First-principles data

* AgCl6K2Lu in Fm-3m, at 1 GPa: PBE+D3 cell volume per atom 28.0 Å³ per atom
* ordered CdIn1.5Ga0.5O4 in R-3m: PBEsol+D3(BJ) CBM effective mass 0.15 m₀
* PbSi5 in P3m1, +2.4% uniaxial strain along [0001]: GGA-PBEsol mean density of states in a window of roughly ±0.2 eV centred on E_F 0.190 states/eV per atom, strain-induced change in total energy 4.792 meV atom⁻¹, σ (uniaxial, tension positive) 2.524 GPa
* ordered Ba0.5Ca0.5MnO3 in P4/mmm, +1.5% biaxial strain in the (001) plane: GGA-PBE (remark: not the ground state) a 5.562 Å, unit-cell parameter c 3.795 Å, ρ 5.421 g/cm³, mean NN distance 2.091 Å, shortest bond length from Ba to its first coordination sphere 2.781 Å, longest Ba–X distance (X = first-shell neighbor) 2.798 Å
* titanium nitride in P63/mmc: r²SCAN mean density of states in a window of roughly ±0.2 eV centred on E_F 0.495 states/eV per atom
* ordered Mg0.5Zn0.5Se in P3m1, +0.75% uniaxial strain along [11-20]: GGA-PBE a 4.145 Å, unit-cell parameter c 6.776 Å, ρ 4.057 g/cm³, mean NN distance 2.513 Å, shortest bond length from Zn to its first coordination sphere 2.486 Å, longest Zn–X distance (X = first-shell neighbor) 2.530 Å
* silver fluoride in P63/mmc: GGA-PBEsol (remark: doubtful) mean density of states in a window of roughly ±0.2 eV centred on E_F 0.141 states/eV per atom
* B-tantalum pentoxide in C2/c: GGA-PBE ρ 8.444 g/cm³, unit-cell parameter b 4.928 Å, unit-cell parameter c 5.595 Å, β (conventional cell) 103.1 degrees, Ta-site bond length averaged over the 6 nearest neighbours 2.018 Å [experiment: a = 12.785, b = 4.854, c = 5.528 Å (X-ray powder diffraction, on the paper's own axes); Ta2O5 (rhombic): density 8.2 g/cm³]
* CN3Nb2Ta2 in Cm, -1.5% uniaxial strain along [100]: r²SCAN mean density of states in a window of roughly ±0.2 eV centred on E_F 0.301 states/eV per atom, strain-induced change in total energy 2.459 meV atom⁻¹, σ (uniaxial, tension positive) -4.702 GPa
* ordered Ba0.5Ca0.5TiO3 in Amm2: rigid-ion Morse (force field) (remark: doubtful) cell volume per atom 12.1 Å³ per atom
* B4Cr3Ga in Pmmm: GGA-PBE mean density of states in a window of roughly ±0.2 eV centred on E_F 0.572 states/eV per atom
* LaPbAlTiO6 in P42/mmc, -2% biaxial strain in the (001) plane: GGA-PBEsol calculated lowest direct bandgap 2.210 eV
* pentaniobium trisilicide in P63/mcm: GGA-PBE cell volume per atom 16.3 Å³ per atom [experiment: Nb5Si3 (I4/mcm): volume 15.91 Å³/atom (diffraction)]
* magnesium silicon arsenide in Pna21: r2SCAN+D4 cell volume per atom 23.2 Å³ per atom
* CO2 in P6222, at 6 GPa: GGA-PBEsol (remark: doubtful) CBM effective mass 1.13 m₀
* Hg3Li in P63/mmc, +3.6% biaxial strain in the (0001) plane, other dimensions held: GGA-PBEsol mean density of states in a window of roughly ±0.2 eV centred on E_F 0.315 states/eV per atom, average in-plane normal stress (+ tensile, − compressive) 2.525 GPa
* Cu2Sn2Th in P4/nmm: PET-MAD-S 1.6 (machine-learned potential) formation energy from the elements -0.36 eV atom⁻¹
* Fe5Co4Pd in P4/mmm, +1% biaxial strain in the (001) plane: GGA-PBEsol calculated band gap 0.00 eV
* CGeSn2 in R3m: GGA-PBE cell volume per atom 22.9 Å³ per atom
* K2Fe3PdO6 in R-3m: PBE+U formation energy from the elements -1.44 eV atom⁻¹
* ordered AsSbS1.5TeSe0.5, 2D form: AM05 harmonic mean of the directional hole effective masses 0.266 m₀
* Ba2LaTaO6 in Pmm2: GGA-PBEsol cell volume per atom 17.7 Å³ per atom
* zinc blende boron phosphide in F-43m: PET-OMAD-S+D3(BJ) (machine-learned potential) cell volume per atom 11.3 Å³ per atom [experiment: volume 11.68 Å³/atom (diffraction)]
* AsI2RbSr2 in P-6m2: GGA-PBEsol (remark: without LO-TO splitting) ω_max(Γ) 169 cm-1
* GaB3N2As2 in Cm, on the lattice of GaB3N2P2: r2SCAN+D3(BJ) mean density of states in a window of roughly ±0.2 eV centred on E_F 0.108 states/eV per atom
* ClPW, 2D form, +2% biaxial strain in its plane: GGA-PBEsol calculated lowest direct bandgap 0.770 eV
* scandium oxysulfide in P63/mmc, +1% uniaxial strain along [1-100]: GGA-PBEsol harmonic mean of the directional hole effective masses 0.825 m₀, strain-induced change in total energy 0.633 meV atom⁻¹, σ (uniaxial, tension positive) 1.678 GPa
* ordered PtPdSi0.5Ge1.5 in Pm: DFT-LDA formation energy from the elements -0.53 eV atom⁻¹
* ordered W0.5Mo0.5 in Cmmm: GGA-PBE mean density of states in a window of roughly ±0.2 eV centred on E_F 0.545 states/eV per atom, average v_F 7.572 10⁵ m/s
* body-centered cubic gold: GGA-PBE mean density of states in a window of roughly ±0.2 eV centred on E_F 0.292 states/eV per atom, average v_F 13.74 10⁵ m/s, C11 130.6 GPa, C12 139.8 GPa, C44 53.98 GPa
* platinum: AM05 bulk modulus B_0 292 GPa [experiment: bulk modulus 278 GPa]
* alumina in R3m, -1.2% uniaxial strain along [0001]: PBE+D4 CBM effective mass 0.36 m₀